DFT results

Experiment gives Se (P3221) a volume of 27.26 Å³/atom (diffraction). When trigonal Se (space group P3221) is calculated with LDA, the cell volume per atom is 23.0 Å^3/atom.